| formula | space group | case | functional | result | experiment |
|---|---|---|---|---|---|
| RbS2Y | R-3m | - | WC | elastic constant C33 82.89 GPa; elastic constant C44 28.13 GPa; Poisson's ratio (Hill average) 0.240; longitudinal speed of sound in a polycrystal 4.785 km/s; transverse speed of sound in a polycrystal 2.800 km/s; elastic Debye temperature 309.6 K | - |
| half-Heusler lithium zinc arsenide | F-43m | -3% biaxial strain parallel to (001) | TPSS | calculated smallest direct gap 0.865 eV | unstrained LiZnAs (F-43m): band gap 1.51 eV (300 K, optical absorption edge) |
| GaHPbSn | P3m1 | - | DFT (r2SCAN) | mean Fermi velocity 6.346 10⁵ m/s | - |
| CaMg3O4 | Pm-3m | - | PBE+D3 | energy of mixing from CaO and MgO in the Fm-3m structure 133.4 meV/atom | - |